{"compound": "BeZn3Te4", "space_group": "I-42m, no. 121", "method": "r2SCAN", "density [g/cm³]": 5.51, "energy above competing phases [meV/atom]": 7, "cohesive energy [eV/atom]": 2.70}
{"compound": "AuRh3La4", "space_group": "Pmm2, no. 25", "method": "r2SCAN", "density [g/cm³]": 8.94, "energy above competing phases [meV/atom]": 29, "states at Fermi level [per eV per atom]": 0.58}
{"compound": "Ti6ON2", "space_group": "P-31m, no. 162", "method": "r2SCAN", "phonon-limited resistivity at 300 K along the best direction in r2SCAN, with any correction for spin-orbit coupling [μΩ cm]": 35.51}
{"compound": "Co2Sc5", "space_group": "C2/c, no. 15", "method": "r2SCAN", "spread of the superconducting gap over the Fermi surface in r2SCAN, with any correction for spin-orbit coupling [%]": 23, "London penetration depth without defects in r2SCAN, with any correction for spin-orbit coupling [nm]": 170, "coherence length without defects in r2SCAN, with any correction for spin-orbit coupling [nm]": 20, "product of λ and the phonons' mean square energy in r2SCAN, with any correction for spin-orbit coupling [meV²]": 218, "logarithmic mean energy of the phonons that couple [meV]": 13.5}
{"compound": "RbNa3Ag8", "space_group": "R3m", "method": "r2SCAN", "shear modulus [GPa]": 19, "Young's modulus [GPa]": 50}
{"compound": "D022 Al3Ti", "space_group": "I4/mmm, no. 139", "method": "r2SCAN", "root-mean-square Fermi velocity [10⁵ m/s]": 5.46, "plasma frequency along a [eV]": 4.54, "plasma frequency along b [eV]": 4.54, "plasma frequency along c [eV]": 4.14}
{"compound": "In3IrSc4", "space_group": "P4/mmm, no. 123", "method": "r2SCAN", "remark": "the magnetic order is undecided", "largest atomic moment [μB]": 0.40, "magnetisation [T]": 0.00, "size of the spin polarisation at Fermi level [%]": 0.00, "lead of parallel spins over the best other order [meV per magnetic atom]": -2}
{"compound": "Al3YN4", "space_group": "Cm, no. 8", "method": "r2SCAN, on the structure from HSE06", "electronic permittivity in r2SCAN": 5.00}
{"compound": "CaCd2Sb2", "space_group": "P-3m1", "system": "(10-13) surface", "method": "r2SCAN", "surface energy [J/m²]": 0.51}
{"compound": "Ti3SnO8", "space_group": "P2", "method": "the Bethe-Salpeter equation (on r2SCAN's bands, from G0W0's gap)", "calculated photon energy of the first bright exciton (counted from G0W0's gap) [eV]": 3.90}
{"compound": "KPO3", "space_group": "P21/c, no. 14", "system": "no spin", "method": "HSE06", "volume [Å³ per atom]": 17.1, "experimental value": "KPO3 (Pnma): volume = 17.11 Å³/atom (diffraction)"}
{"compound": "clinopyroxene FeCaSi2O6", "system": "(010) surface plane", "method": "r2SCAN", "surface energy [J/m²]": 0.93}